DFT results

## delafossite CuInO2 (R-3m)
DFT (PBEsol) results
Hill shear modulus: 37.27 GPa
isotropic Young's modulus in the Voigt–Reuss–Hill (VRH) scheme: 102.4 GPa
elastic stiffness constant C11: 178.7 GPa
elastic stiffness constant C12: 77.71 GPa
elastic stiffness constant C13: 109.9 GPa

## SrCa3 (#221)
DFT (PBEsol) results
Hill shear modulus: 7.44 GPa
isotropic Young's modulus in the Voigt–Reuss–Hill (VRH) scheme: 19.34 GPa
max. Γ phonon freq. (computed cell): 154.4 cm⁻¹
enthalpy of mixing ΔH_mix with respect to pure Fm-3m calcium and Fm-3m strontium: 12.55 meV per atom
ν_H: 0.300
longitudinal sound velocity v_l (polycrystalline): 3.609 km/s

## CaGaSiH (#156), -1.5% biaxial strain in the (0001) plane
DFT (PBEsol) results
Hill shear modulus: 47.62 GPa
isotropic Young's modulus in the Voigt–Reuss–Hill (VRH) scheme: 115.1 GPa
elastic stiffness constant C11: 180.6 GPa
elastic stiffness constant C12: 55.30 GPa
elastic stiffness constant C13: 27.81 GPa
elastic stiffness constant C33: 74.62 GPa

## Li2CaGeO4 (I-42m)
DFT (PBEsol) results
Hill shear modulus: 47.30 GPa
isotropic Young's modulus in the Voigt–Reuss–Hill (VRH) scheme: 120.5 GPa
elastic stiffness constant C11: 217.2 GPa
elastic stiffness constant C12: 50.98 GPa
elastic stiffness constant C13: 64.92 GPa

## w-BN (#186)
DFT (PBE) results
Hill shear modulus: 382.7 GPa
isotropic Young's modulus in the Voigt–Reuss–Hill (VRH) scheme: 854.5 GPa
elastic stiffness constant C11: 923.8 GPa
elastic stiffness constant C12: 128.0 GPa
elastic stiffness constant C13: 57.53 GPa
experimental value: BN (cubic, F-43m): shear modulus = 409 GPa (isotropic average); BN (hexagonal, P63/mmc): Young's modulus = 84 GPa (ceramic)

## scheelite-type CaMoO4 (I41/a)
DFT (PBEsol) results
Hill shear modulus: 36.58 GPa
isotropic Young's modulus in the Voigt–Reuss–Hill (VRH) scheme: 95.56 GPa
elastic stiffness constant C11: 144.6 GPa
elastic stiffness constant C12: 65.54 GPa
elastic stiffness constant C13: 49.20 GPa
experimental value: shear modulus = 40 GPa (tetragonal, single crystal, 298 K, Hill average of single-crystal constants, adiabatic, ultrasonic pulse), Young's modulus = 103 GPa, C11 = 144 GPa (powellite, single crystal, 298 K), C12 = 64.8 GPa (single crystal, 293 K), C13 = 44.8 GPa (single crystal, 293 K)

## ZnHgTe2 (#115)
DFT (PBEsol) results
Hill shear modulus: 17.53 GPa
isotropic Young's modulus in the Voigt–Reuss–Hill (VRH) scheme: 46.68 GPa
max. Γ phonon freq. (computed cell): 174.8 cm⁻¹
enthalpy of mixing ΔH_mix from the F-43m end members ZnTe and HgTe: 12.77 meV per atom
ν_H: 0.332
longitudinal sound velocity v_l (polycrystalline): 3.167 km/s

## perovskite KZnF3 (Pm-3m)
PET-OMAD-S (machine-learned potential) results
Hill shear modulus: 36.27 GPa
isotropic Young's modulus in the Voigt–Reuss–Hill (VRH) scheme: 94.01 GPa
elastic stiffness constant C11: 134.1 GPa
elastic stiffness constant C12: 48.13 GPa
elastic stiffness constant C44: 32.36 GPa
ν_H: 0.296
experimental value: shear modulus = 39.2 GPa (Voigt average of measured elastic constants), C11 = 134.5 GPa, C12 = 52.7 GPa, C44 = 38.1 GPa, Poisson's ratio = 0.289 (cubic perovskite, 295 K, Hill average of measured single-crystal elastic constants, ultrasonic pulse)

## Ba3SrS4 (#221)
PET-OMAD-S (machine-learned potential) results
Hill shear modulus: 25.74 GPa
isotropic Young's modulus in the Voigt–Reuss–Hill (VRH) scheme: 64.83 GPa
max. Γ phonon freq. (computed cell): 187.1 cm⁻¹
enthalpy of mixing ΔH_mix from the Fm-3m end members BaS and SrS: 23.70 meV per atom
ν_H: 0.260
longitudinal sound velocity v_l (polycrystalline): 4.323 km/s

## ScCu2Al (#225), on the lattice of ScCu2Ga
PET-OMAD-S (machine-learned potential) results
Hill shear modulus: 47.55 GPa
isotropic Young's modulus in the Voigt–Reuss–Hill (VRH) scheme: 125.2 GPa
elastic stiffness constant C11: 149.8 GPa
elastic stiffness constant C12: 95.19 GPa
elastic stiffness constant C44: 68.93 GPa
ν_H: 0.316

## hexagonal NbB2
PET-OMAD-S (machine-learned potential) results
Hill shear modulus: 184.2 GPa
isotropic Young's modulus in the Voigt–Reuss–Hill (VRH) scheme: 444.5 GPa
elastic stiffness constant C11: 523.3 GPa
elastic stiffness constant C12: 99.28 GPa
elastic stiffness constant C13: 175.4 GPa
elastic stiffness constant C33: 344.7 GPa
experimental value: Young's modulus = 630 GPa

## L12 Pt3Sn (#221), at 6 GPa
PET-OMAD-S (machine-learned potential) results
Hill shear modulus: 70.32 GPa
isotropic Young's modulus in the Voigt–Reuss–Hill (VRH) scheme: 191.4 GPa
elastic stiffness constant C11: 303.9 GPa
elastic stiffness constant C12: 192.9 GPa
elastic stiffness constant C44: 82.35 GPa
ν_H: 0.361